First-principles data

* orthorhombic TiVO4 (space group Cmmm), +1.5% biaxial strain in the (100) plane: DFT (PBE) density of states within about 0.2 eV of the Fermi level 0.526 states/eV per atom, spin polarisation near the Fermi level 99.88 %, largest spin moment on one atom 0.961 μB, energy relative to the unstrained cell 7.381 meV/atom, mean in-plane stress, positive in tension 7.670 GPa
* orthorhombic SrMn2Si2O7 (space group Cmcm): PBE+U volume 15 Å³ per atom
* cubic PdNi3 (space group Fm-3m), at 6 GPa: MEAM (force field) volume 12 Å³ per atom
* cinnabar-type CdTe (space group P3121), +3% biaxial strain in the (10-10) plane: DFT (PBE) volume 33 Å³ per atom [measured: unstrained CdTe (F-43m): volume 34.01 Å³/atom (diffraction)]
* B2 LaMg: r2SCAN meta-GGA density of states within about 0.2 eV of the Fermi level 1.023 states/eV per atom, mean Fermi velocity 3.446 10⁵ m/s
* rhombohedral Sc2InHf2N5 (space group R-3m), +1% uniaxial strain along [11-20]: DFT (PBE) lattice constant c 43.36 Å, density 7.944 g/cm³, mean distance to the nearest neighbour 2.267 Å, shortest distance from Sc to its first shell of neighbours 2.264 Å, longest distance from Sc to its first shell of neighbours 2.287 Å, mean transverse strain -0.196 %
* CrNbS4, freestanding sheet: HSEsol largest spin moment on one atom 2.912 μB
* tetragonal InP (space group I4/mcm): DFT (PBEsol) volume 20 Å³ per atom [measured: InP (F-43m): volume 25.41 Å³/atom (diffraction)]